CuPt-ordered InGaAs$_{2}$, +2.4% biaxial strain in the (0001) plane, other dimensions held
functional: DFT (PBE)
remark: without LO-TO splitting
highest optical phonon frequency at Γ: 222 cm-1

ScTlSe$_{2}$ (No. 166), -1.2% uniaxial strain along [0001]
functional: DFT (PBEsol)
remark: without LO-TO splitting
highest optical phonon frequency at Γ: 263 cm-1

W$_{2}$Se$_{3}$S, nanosheet, -2% biaxial strain in its plane
functional: Stillinger-Weber (force field)
remark: without LO-TO splitting
highest optical phonon frequency at Γ: 456 cm-1

MgZnSi$_{2}$O$_{6}$ (No. 146)
functional: MACE-MPA-0 (machine-learned potential)
remark: without LO-TO splitting
highest optical phonon frequency at Γ: 750 cm-1

SnGeSi$_{6}$ (No. 160), +2.4% biaxial strain in the (0001) plane
functional: GFN1-xTB (tight binding)
remark: without LO-TO splitting
highest optical phonon frequency at Γ: 440 cm-1

SiO$_{2}$ (No. 141)
functional: DFT (PBEsol)
remark: without LO-TO splitting
highest optical phonon frequency at Γ: 923 cm-1
measured: SiO2 (rutile (stishovite), P42/mnm): highest zone-centre phonon 967 cm⁻¹ (Raman scattering)

GeTiO$_{3}$ (No. 99)
functional: PET-MAD-S 1.6 (machine-learned potential)
remark: without LO-TO splitting
highest optical phonon frequency at Γ: 833 cm-1

BiTeBr (No. 186), on the lattice of BiTeCl
functional: PET-MAD-S 1.6+D3(BJ) (machine-learned potential)
remark: without LO-TO splitting
highest optical phonon frequency at Γ: 172 cm-1
measured: BiTeBr (ambient-pressure layered phase, BiTeI type, P3m1): highest zone-centre phonon 152 cm⁻¹ (single crystal, 300 K, Raman spectroscopy)